Calculated properties

| Formula | Symmetry | System | Functional | Remark | Calculated band gap [eV] | experimental value |
|---|---|---|---|---|---|---|
| tetragonal Y5Bi4Se | #87 | - | r²SCAN+SOC | - | 0.00 | - |
| Mg3ScRu2Ir2Zn4 | Cm | - | r2SCAN | - | 0.00 | - |
| orthorhombic Y3IrO7 | #20 | - | mBEEF | not the ground state | 0.00 | - |
| rhombohedral KRhTe2 (11-20) surface | #160 | 10.2 Å thick layer | LDA | - | 0.00 | - |
| tetragonal Hf2PtSi2 (100) surface | #127 | 6.3 Å thick layer | HSE03+SOC | - | 0.32 | - |
| Mg2GeSnN4 | I-4 | - | N12-SX | - | 3.25 | - |
| triclinic InSeO3F | #2 | - | sX-LDA | - | 4.35 | - |
| orthorhombic ordered Cd0.2Hg0.8Se0.2Te0.8 (010) surface | #44 | 9.1 Å thick layer | HISS | - | 1.56 | - |
| HfSe2 | R-3m | - | rVV10 | - | 0.36 | HfSe2 (1T octahedral layered, P-3m1): band gap = 1.13 eV |
| orthorhombic HfSnS4 | #74 | - | optB88-vdW | - | 0.28 | - |
| tetragonal Pb3Sn2SSe4 (100) surface | #139 | 4.2 Å thick layer | PBEsol | - | 1.33 | - |
| trigonal ZnSiCS | #156 | - | HSE06 | - | 2.35 | - |
| Sc2Ru3In | Cmmm | (100) surface, 6.6 Å film | HSE06 | - | 0.00 | - |
| rhombohedral Rh3S8 | #148 | - | HSE06 | - | 0.00 | - |
| MgPt5Al2 | I4/mmm | (100) surface, 6.0 Å film | HSE12 | - | 0.00 | - |
| triclinic Ti7AlO12 | #1 | - | r2SCAN | - | 0.00 | - |
| monoclinic Mo3S2SeTe3 | #8 | - | HISS | - | 1.24 | - |
| tetragonal ordered In0.4Ga0.6P | #119 | - | HSE06 | - | 1.94 | In0.4Ga0.6P (alloy, F-43m): band gap = 1.85 eV (approximate; 30-35 nm film made by In ion implantation of GaP(111) and annealing) |
| orthorhombic TaRh6Pt5 (010) surface | #65 | 11.6 Å thick layer | mBEEF | - | 0.00 | - |
| orthorhombic LaRuIn4 (001) surface | #51 | 22.2 Å thick layer | PBEsol | - | 0.00 | - |
| monoclinic ordered GaTe0.5S0.5 | #12 | two-dimensional structure, 2L | HSE06+D3 | - | 1.84 | - |
| BaNiF4 | Cmc21 | (010) surface, 7.2 Å film | r2SCAN | doubtful: two programs disagree under PBEsol | 2.55 | - |
| Ru3Pt2Ni | P3m1 | - | HSE06 | - | 0.00 | - |
| tetragonal Ti4Nb4Rh (100) surface | #139 | 9.6 Å thick layer | HISS | - | 0.00 | - |